Simulation summary

With PET-OMAD-S+D3(BJ) (machine-learned potential), we obtain for hexagonal LuHBr$_2$ (P6$_3$/mmc, hexagonal) a lowest optical phonon at the zone centre (negative if imaginary) of 17.14 cm⁻¹. Calculations on tetragonal MgCaPH (P4/nmm, tetragonal) with PET-OMAD-S (machine-learned potential) yield a lowest optical phonon at the zone centre (negative if imaginary) of 103.7 cm⁻¹. With DFT (PBEsol), we obtain for B2 TiRu (Pm-3m) (-3% uniaxial strain along [111]) a lowest optical phonon at the zone centre (negative if imaginary) of 227.0 cm⁻¹. Calculations on zircon-type bismuth vanadium tetraoxide with r2SCAN meta-GGA yield a lowest optical phonon at the zone centre (negative if imaginary) of 68.20 cm⁻¹, a mean lattice thermal conductivity at 300 K of 2.234 W/(m K), a lattice thermal conductivity across the c axis at 300 K of 1.887 W/(m K), a lattice thermal conductivity along the c axis at 300 K of 2.929 W/(m K) and a mean lattice thermal conductivity at 300 K with a single isotope of each element of 2.235 W/(m K). As measured, BiVO4 (C2/c) has a thermal conductivity of 1.74 W/(m K) (polycrystal, 96% dense, 295 K, laser flash diffusivity with DSC heat capacity). With HSE06 hybrid DFT, we obtain for cubic CuRuP (F$\bar{4}$3m, cubic) a lowest optical phonon at the zone centre (negative if imaginary) of 221.5 cm⁻¹. Calculations on cubic InPdRuMg (F$\bar{4}$3m, cubic) (-1.6% equibiaxial strain in (111)) with HSE06 hybrid DFT yield a lowest optical phonon at the zone centre (negative if imaginary) of 164.9 cm⁻¹. Calculations on triclinic BaB$_2$ZrS$_3$O$_3$ (P1, triclinic) with r2SCAN meta-GGA yield a lowest optical phonon at the zone centre (negative if imaginary) of 83.22 cm⁻¹, a mean electronic relative permittivity of 4.546 and a long-wavelength refractive index (mean over directions) of 2.132. With DFT (PBEsol), we obtain for Cd4SnSe5 (I4/mmm) (on the lattice of Cd4SnS5) a lowest optical phonon at the zone centre (negative if imaginary) of 31.38 cm⁻¹. With r2SCAN+D3(BJ), we obtain for CdAl2S4 (R-3m) a lowest optical phonon at the zone centre (negative if imaginary) of 55.95 cm⁻¹. Calculations on cubic FeNbV$_2$ (Fm$\bar{3}$m, cubic) with DFT (PBEsol) yield a lowest optical phonon at the zone centre (negative if imaginary) of 242.3 cm⁻¹. With PET-OMAD-S (machine-learned potential), we obtain for tetragonal AgSrBa$_2$ (P4mm, tetragonal) a lowest optical phonon at the zone centre (negative if imaginary) of 37.19 cm⁻¹. Calculations on monoclinic N$_2$SeS$_2$O$_2$ (C2/c, monoclinic) with r2SCAN+D3(BJ) yield a lowest optical phonon at the zone centre (negative if imaginary) of 29.35 cm⁻¹. With SevenNet-0+D3(BJ) (machine-learned potential), we obtain for tetragonal ordered CdSe$_{0.5}$Te$_{0.5}$ (I$\bar{4}$2d, tetragonal) (at 1 GPa) a lowest optical phonon at the zone centre (negative if imaginary) of 23.14 cm⁻¹. With DFT (PBEsol), we obtain for Sc3Sb2Se (Immm) (-2.4% uniaxial strain along [100]) a lowest optical phonon at the zone centre (negative if imaginary) of 57.40 cm⁻¹. Calculations on cubic GaCoHfMg (F$\bar{4}$3m, cubic) (with the lattice vectors of MgHfRhGa) with DFT (PBEsol) yield a lowest optical phonon at the zone centre (negative if imaginary) of 94.53 cm⁻¹. Calculations on orthorhombic NbTaAsP (Imm2, orthorhombic) with DFT (PBEsol) yield a lowest optical phonon at the zone centre (negative if imaginary) of 138.0 cm⁻¹. Calculations on orthorhombic CoW (Pmma, orthorhombic) (+1.5% equibiaxial strain in (001)) with r2SCAN meta-GGA yield a lowest optical phonon at the zone centre (negative if imaginary) of 62.65 cm⁻¹. With DFT (PBEsol), we obtain for cubic BiCu$_4$Pd (F$\bar{4}$3m, cubic) a lowest optical phonon at the zone centre (negative if imaginary) of 67.56 cm⁻¹. With HSE06 hybrid DFT, we obtain for hexagonal Zr$_2$Se (P6$_3$/mmc, hexagonal) (+0.5% equibiaxial strain in (11$\bar{2}$0)) a lowest optical phonon at the zone centre (negative if imaginary) of 85.22 cm⁻¹. With r2SCAN meta-GGA, we obtain for tetragonal Al$_2$CaTe$_4$ (P4/nbm, tetragonal) (+1% equibiaxial strain in (001)) a lowest optical phonon at the zone centre (negative if imaginary) of 40.29 cm⁻¹, a mean electronic relative permittivity of 6.848 and a long-wavelength refractive index (mean over directions) of 2.617. Calculations on cubic Zn$_4$RhSc (F$\bar{4}$3m, cubic) with DFT (PBEsol) yield a lowest optical phonon at the zone centre (negative if imaginary) of 93.83 cm⁻¹ and a birefringence (extraordinary less ordinary index) of 0.000. With DFT (PBEsol), we obtain for tetragonal Pb$_2$CdMgN$_4$ (I$\bar{4}$, tetragonal) a lowest optical phonon at the zone centre (negative if imaginary) of 93.23 cm⁻¹. With DFT (PBEsol), we obtain for D022 vanadium trialuminide (under uniaxial strain of +0.8% in the [100] direction) a lowest optical phonon at the zone centre (negative if imaginary) of 220.3 cm⁻¹. With DFT (PBEsol), we obtain for monoclinic Cu$_2$SiS$_3$ (+5.4% [010]/[100] shear strain) a lowest optical phonon at the zone centre (negative if imaginary) of 68.29 cm⁻¹.